Calculations on hexagonal NaCuS (space group #194) with DFT-PBEsol (remark: without LO-TO splitting) yield a top optical phonon of 284 cm⁻¹.

Calculations on monoclinic Pb6S2Se3Te (space group #10) with MACE-MPA-0 (machine-learned potential) (remark: without LO-TO splitting) yield a top optical phonon of 225 cm⁻¹.

With DFT-r2SCAN, we obtain for monoclinic ordered In0.75Al0.25As (space group #6) (remark: without LO-TO splitting) a top optical phonon of 339 cm⁻¹.

With PET-MAD-S 1.6 (machine-learned potential), we obtain for Zr2AgAuZn2 (space group P-6m2) (at 7.5 GPa) (remark: without LO-TO splitting) a top optical phonon of 246 cm⁻¹.

Calculations on orthorhombic VPt5 (space group #65) with SevenNet-0 (machine-learned potential) (remark: without LO-TO splitting) yield a top optical phonon of 177 cm⁻¹.

With DFT-PBEsol, we obtain for rhombohedral BaPdHgIn (space group #160) (remark: without LO-TO splitting) a top optical phonon of 143 cm⁻¹.

Calculations on tetragonal PdCu4 (space group #87) with DFT-r2SCAN (remark: without LO-TO splitting) yield a top optical phonon of 226 cm⁻¹.

Calculations on tetragonal LaPdZnGe2 (space group #119) (+2% equibiaxial strain in (110), other strain components zero) with DFT-HSE06 (remark: without LO-TO splitting) yield a top optical phonon of 211 cm⁻¹.

With DFT-HSE06, we obtain for cubic CaMnCr4Se8 (space group #216) (uniaxial [111] strain of +0.5%) (remark: without LO-TO splitting) a top optical phonon of 290 cm⁻¹.

Calculations on Ni3N (space group P6322) (+2.4% biaxial strain in the (10-10) plane, other dimensions held) with PET-OMAD-S (machine-learned potential) (remark: without LO-TO splitting) yield a top optical phonon of 600 cm⁻¹.

Calculations on trigonal Y3Sc2AlN6 (space group #156) with DFT-r2SCAN (remark: without LO-TO splitting) yield a top optical phonon of 653 cm⁻¹.

With DFT-PBEsol, we obtain for tetragonal TiHfCN (space group #99) (remark: without LO-TO splitting) a top optical phonon of 691 cm⁻¹.

With SevenNet-l3i5 (machine-learned potential), we obtain for orthorhombic BiInSb2Te6 (space group #44) (remark: without LO-TO splitting) a top optical phonon of 127 cm⁻¹.

With DFT-HSE06, we obtain for trigonal Fe2Ga2Ge (space group #164) (remark: not the ground state; without LO-TO splitting) a top optical phonon of 258 cm⁻¹.

Calculations on rhombohedral PdSnSe2 (space group #166) with DFT-HSE06 (remark: without LO-TO splitting) yield a top optical phonon of 163 cm⁻¹.

With MACE-MPA-0 (machine-learned potential), we obtain for trigonal B3AlP2Sb2 (space group #156) (remark: without LO-TO splitting) a top optical phonon of 510 cm⁻¹.

Calculations on tetragonal TiRh2Al3 (space group #123) with PET-OMat-S (machine-learned potential) (remark: without LO-TO splitting) yield a top optical phonon of 367 cm⁻¹.

With PET-MAD-S 1.6 (machine-learned potential), we obtain for trigonal BaCaAg2As2 (space group #164) (-1% (11-20) biaxial strain) (remark: without LO-TO splitting) a top optical phonon of 199 cm⁻¹.

Calculations on trigonal TiSn2O6 (space group #162) with DFT-PBEsol (remark: without LO-TO splitting) yield a top optical phonon of 698 cm⁻¹.

Calculations on cubic trichromium silicide (space group #225) (constrained to the Co3Si lattice) with DFT-PBEsol (remark: without LO-TO splitting) yield a top optical phonon of 440 cm⁻¹.

Measurements on C (diamond, Fd-3m) at ambient pressure find a highest zone-centre phonon of 1332 cm⁻¹ (single crystal, T2g, Raman). Calculations on rhombohedral graphite (C) (space group R-3m) (at 4.5 GPa) with optB88-vdW (remark: doubtful: the k-mesh, or the interpolation on it, may be too coarse; without LO-TO splitting) yield a top optical phonon of 1559 cm⁻¹.

Calculations on rhombohedral Ti2V2W3 (space group #166) with SevenNet-0 (machine-learned potential) (remark: without LO-TO splitting) yield a top optical phonon of 288 cm⁻¹.

Calculations on MoGaN2 (space group P3m1) with PET-MAD-S 1.6 (machine-learned potential) (remark: without LO-TO splitting) yield a top optical phonon of 753 cm⁻¹.

As measured, unstrained SnS2 (P-3m1) has a highest zone-centre phonon of 339 cm⁻¹ (single crystal, room-temperature far-infrared reflectivity). Calculations on cubic tin(IV) sulfide (space group #227) (sheared by +1.8% between the [001] and [110] axes) with DFT-PBEsol (remark: without LO-TO splitting) yield a top optical phonon of 318 cm⁻¹.

Calculations on orthorhombic HgBe3S2Se2 (space group #25) (+1.6% equibiaxial strain in (001), other strain components zero) with DFT-r2SCAN (remark: without LO-TO splitting) yield a top optical phonon of 577 cm⁻¹.

Calculations on TiNbP2 (space group P-3m1) with MACE-MPA-0 (machine-learned potential) (remark: without LO-TO splitting) yield a top optical phonon of 371 cm⁻¹.

With DFT-PBEsol, we obtain for monoclinic LiO8 (space group #8) (sheared by +4.5% between the [010] and [100] axes) (remark: doubtful: the cells may differ in a second way, such as a distortion that only some of them made, so their differences needn't come from the stated change; without LO-TO splitting) a top optical phonon of 1509 cm⁻¹.

With r2SCAN+rVV10, we obtain for SnMoTe4 (space group Pmmn) (remark: without LO-TO splitting) a top optical phonon of 221 cm⁻¹.

Calculations on D022 TaNi3 (space group #139) (+2.4% equibiaxial strain in (100), other strain components zero) with DFT-HSE06 (remark: without LO-TO splitting) yield a top optical phonon of 241 cm⁻¹.

With DFT-r2SCAN, we obtain for orthorhombic ordered Al0.8Ga0.2N (space group #71) (remark: without LO-TO splitting) a top optical phonon of 801 cm⁻¹.

Calculations on gamma-magnesium hydride (space group #60) (relaxed from Pca21) with DFT-r2SCAN (remark: without LO-TO splitting) yield a top optical phonon of 1507 cm⁻¹.

Calculations on Al2PAs (space group P3m1) (-2.4% biaxial strain in the (0001) plane) with DFT-r2SCAN (remark: without LO-TO splitting) yield a top optical phonon of 440 cm⁻¹.